According to DFT-PBE, AlAs₃Ga₂ (space group I4̄m2) has a calculated direct gap Eg,dir of 0.624 eV.
According to rev-vdW-DF2, BN (space group P-6m2) (-1.5% biaxial strain in the (0001) plane) (remark: doubtful) has a hole effective mass (harmonic mean over directions) of 0.895 mₑ.
According to DFT (LDA), AsMgNa (space group P4/nmm) has a hole effective mass (harmonic mean over directions) of 0.257 mₑ.
At the DFT (LDA) level, NiB (space group Cmcm) (at 12 GPa) shows a volume of 7.4 A^3/atom. Measurements on NiB (Cmcm) at ambient pressure find a volume of 8.02 Å³/atom (diffraction).